- SnGeCSi5 [P222, no. 16], uniaxial strain ∥ [001]: -3%: SCAN DOS within ~0.2 eV of EF 0.097 states/eV per atom
- niobium cobalt selenide NbCoSe2 [P-4m2, no. 115]: DFT (LDA) DOS within ~0.2 eV of EF 0.795 states/eV per atom, mean carrier speed at the Fermi energy 1.602 10⁵ m/s, maximum site-projected spin moment 0.000 Bohr magnetons, spin polarization around the Fermi energy -0.86 %
- lanthanum indium oxide La2InO2 [I4/mmm, no. 139], +0.8% (001) biaxial strain: DFT (LDA) (remark: doubtful: the average over energy may be far from the value at the Fermi level itself, and can even change the other way) DOS within ~0.2 eV of EF 0.921 states/eV per atom
- iridium aluminum germanide Ir4Al5Ge [Cmmm, no. 65]: WC DOS within ~0.2 eV of EF 0.533 states/eV per atom
- zirconium nickel silicide ZrNi2Si2 [I4/mmm, no. 139]: DFT-HSE06 DOS within ~0.2 eV of EF 0.359 states/eV per atom
- UAs [P63/mmc], started as wurtzite: DFT-PBEsol DOS within ~0.2 eV of EF 3.144 states/eV per atom, mean carrier speed at the Fermi energy 0.716 10⁵ m/s, spin polarization around the Fermi energy 89.20 %, maximum site-projected spin moment 2.204 Bohr magnetons, total energy with respect to the Pm-3m structure 448.1 meV/atom; vs experiment: UAs (NaCl type, Fm-3m): ordered moment = 2.1 μB (for U, type f1 magnetic phase, neutron diffraction)
- lanthanum vanadium nickel oxide La2VNiO6 [R-3, no. 148]: DFT-PBEsol (remark: not the ground state) DOS within ~0.2 eV of EF 0.569 states/eV per atom, spin polarization around the Fermi energy 40.94 %, maximum site-projected spin moment 1.354 Bohr magnetons
- Ta6AlGaP [P-6], on the lattice of Zr6AlGaP: MS0 DOS within ~0.2 eV of EF 0.647 states/eV per atom
- L12 TiPd3 [Pm-3m, no. 221], -1.2% (111) biaxial strain: DFT-r2SCAN (remark: doubtful: the average over energy may be far from the value at the Fermi level itself, and can even change the other way) DOS within ~0.2 eV of EF 0.490 states/eV per atom, mean carrier speed at the Fermi energy 2.318 10⁵ m/s
- ZrTiGeSi3 [C2, no. 5], uniaxial strain ∥ [001]: +3.6%: DFT-r2SCAN DOS within ~0.2 eV of EF 0.350 states/eV per atom, E_strained − E_unstrained 16.89 meV/atom, uniaxial stress (tension positive) 9.411 GPa
- titanium niobium molybdenum carbide Ti2NbMoC3 [Cm, no. 8]: DFT-PBEsol DOS within ~0.2 eV of EF 0.410 states/eV per atom
- iron nickel germanide FeNi6Ge [P4/mmm, no. 123], uniaxial strain ∥ [001]: +1.6%: DFT-PBEsol DOS within ~0.2 eV of EF 0.750 states/eV per atom, spin polarization around the Fermi energy -40.46 %, maximum site-projected spin moment 2.881 Bohr magnetons, spin-orbit-induced magnetic anisotropy energy (positive for an easy axis) 0.011 meV/atom, magnetocrystalline anisotropy energy per unit volume (positive values favor an easy axis) 0.160 MJ/m³, mL (most magnetic element) 0.051 Bohr magnetons
- Ti3Co3Ge2Si [P-62m], -2% uniaxial strain along [11-20]: DFT-PBEsol DOS within ~0.2 eV of EF 0.781 states/eV per atom, maximum site-projected spin moment 0.000 Bohr magnetons, E_strained − E_unstrained 3.677 meV/atom, uniaxial stress (tension positive) -4.708 GPa
- Ag3NO4 [P-43m, no. 215]: AM05 DOS within ~0.2 eV of EF 0.105 states/eV per atom, modulus of rigidity (Hill average) 7.39 GPa, Young's modulus E in the Hill approximation 21.60 GPa, elastic tensor component C11 118.6 GPa, elastic tensor component C12 79.91 GPa, elastic tensor component C44 3.37 GPa
- CaYSeS [P4mm, no. 99]: optB88-vdW DOS within ~0.2 eV of EF 0.290 states/eV per atom
- cobalt gallium germanide CoGaGe [P4/nmm, no. 129], +1.2% (001) biaxial strain: DFT (LDA) DOS within ~0.2 eV of EF 0.664 states/eV per atom
- strontium magnesium palladium antimonide Sr2MgPd4Sb3 [P-4m2, no. 115], (100)-plane biaxial strain: +3.6%, cell clamped out of plane: DFT (LDA) DOS within ~0.2 eV of EF 0.466 states/eV per atom
- KYNb2O6 [I-42m]: LAK DOS within ~0.2 eV of EF 0.411 states/eV per atom
- vanadium tin selenide VSn2Se6 [P-31m, no. 162]: BEEF-vdW (remark: not the ground state; doubtful) DOS within ~0.2 eV of EF 0.529 states/eV per atom
- intermetallic Au3Cu4In2 [C2/m, no. 12], with the lattice vectors of Au3Ag4In2: vdW-DF3-opt2 DOS within ~0.2 eV of EF 0.336 states/eV per atom
- L12 Fe3Ga: optPBE-vdW DOS within ~0.2 eV of EF 0.524 states/eV per atom, mean carrier speed at the Fermi energy 2.753 10⁵ m/s, spin polarization around the Fermi energy -30.55 %, maximum site-projected spin moment 2.356 Bohr magnetons; vs experiment: Fe3Ga (Fm-3m): ordered moment = 2.5 μB (for Fe)
- γ-MnS [P6_3mc, no. 186], under an applied pressure of 1.5 GPa: DFT-PBEsol (remark: not the ground state) DOS within ~0.2 eV of EF 0.577 states/eV per atom, mean carrier speed at the Fermi energy 2.062 10⁵ m/s, spin polarization around the Fermi energy -44.01 %, maximum site-projected spin moment 4.212 Bohr magnetons, spin-orbit-induced magnetic anisotropy energy (positive for an easy axis) -0.011 meV/atom, magnetocrystalline anisotropy energy per unit volume (positive values favor an easy axis) -0.084 MJ/m³; vs experiment: MnS (wurtzite, P63mc) at ambient pressure: ordered moment = 5 μB (for Mn)
- intermetallic Pt8Al [I4/mmm, no. 139], uniaxial strain ∥ [001]: -3%: DFT-HSE06 DOS within ~0.2 eV of EF 0.645 states/eV per atom
- HfTi2S4Se2 [P-3m1, no. 164]: DFT-PBEsol DOS within ~0.2 eV of EF 0.190 states/eV per atom
- cubic Nb3Sn: v2-sregTM DOS within ~0.2 eV of EF 1.499 states/eV per atom
- intermetallic CoCuIn [I4mm, no. 107], under an applied pressure of 8 GPa: DFT (LDA) DOS within ~0.2 eV of EF 0.656 states/eV per atom, mean carrier speed at the Fermi energy 3.012 10⁵ m/s
- europium cobalt phosphide EuCo4P3 [P4/mmm, no. 123], (001)-plane biaxial strain: +2%, cell clamped out of plane: DFT-r2SCAN DOS within ~0.2 eV of EF 0.526 states/eV per atom, spin polarization around the Fermi energy 19.63 %, maximum site-projected spin moment 6.802 Bohr magnetons, E_strained − E_unstrained 13.14 meV/atom, average in-plane stress (tensile positive) 7.272 GPa
- intermetallic NbRu2Zn [Fm-3m, no. 225]: DFT-PBEsol DOS within ~0.2 eV of EF 0.873 states/eV per atom, mean carrier speed at the Fermi energy 3.550 10⁵ m/s
- intermetallic TiMo2Mn [F-43m, no. 216]: AM05 DOS within ~0.2 eV of EF 0.684 states/eV per atom, mean carrier speed at the Fermi energy 4.218 10⁵ m/s
- full-Heusler MnRh2Si: DFT-PBEsol DOS within ~0.2 eV of EF 0.519 states/eV per atom, mean carrier speed at the Fermi energy 3.756 10⁵ m/s, spin polarization around the Fermi energy 1.91 %, modulus of rigidity (Hill average) 39.36 GPa, Young's modulus E in the Hill approximation 111.9 GPa, elastic tensor component C11 248.0 GPa
- intermetallic Li3Zn [Fm-3m, no. 225]: DFT (LDA) DOS within ~0.2 eV of EF 0.440 states/eV per atom, mean carrier speed at the Fermi energy 7.484 10⁵ m/s
- Ce2AgAuSi2 [P3m1]: DFT-PBEsol (remark: doubtful: the average over energy may be far from the value at the Fermi level itself, and can even change the other way) DOS within ~0.2 eV of EF 3.041 states/eV per atom